cinnabar HgTe (P3121) by PW91 => lowest Γ-point phonon frequency excluding acoustic modes (imaginary reported as negative) 32.91 cm⁻¹
rhombohedral ordered AlP₀.₅As₀.₅ (R3m, #160) by PET-OMat-S+D3(BJ) (machine-learned potential) => bulk elastic modulus 81 GPa
trigonal Hf₂TiO₆ (P-3m1, #164) by r2SCAN+rVV10 => calculated band gap 2.30 eV
NaCl-type YAs by PBEsol => DOS within ~0.2 eV of E_F 0.114 states/eV per atom
TiWO5 (Amm2) by PBEsol => DOS within ~0.2 eV of E_F 0.108 states/eV per atom
orthorhombic TiSiO₄ (Cmmm, #65), +2% uniaxial strain along [001] by PBE => unit-cell parameter a 6.240 angstrom, lattice constant b 6.337 angstrom, c lattice constant 2.861 angstrom, density ρ 4.108 g/cm³, average nearest-neighbor distance 1.843 angstrom, shortest Si–neighbor distance in the first coordination shell 1.811 angstrom
Mg2ZrTiS6 (R3), -2% uniaxial strain along [11-20] by GLLB-SC => calculated band gap 2.00 eV
rhombohedral LiCoOSe (R3m, #160), at 3 GPa by PBEsol => volume 11.7 Å³ per atom
rhombohedral InTe (R3m, #160) by LDA => volume 33.7 Å³ per atom; vs expt.: InTe (Fm-3m): volume 29.22 Å³/atom (diffraction)
rhombohedral HgRuP₂ (R3m, #160) by LAK => DOS within ~0.2 eV of E_F 0.777 states/eV per atom, average v_F 3.755 10⁵ m/s
orthorhombic AgCu₃Ni₂Sn₂ (Pmm2, #25) by r2SCAN => formation energy 0.05 eV/atom
MgGeSi2N4 (I-4), at 8 GPa by PBEsol => unit-cell parameter a 4.847 angstrom, c lattice constant 7.352 angstrom, density ρ 4.021 g/cm³, average nearest-neighbor distance 1.848 angstrom, shortest Mg–neighbor distance in the first coordination shell 2.140 angstrom, largest Mg–ligand distance in the first coordination shell 2.140 angstrom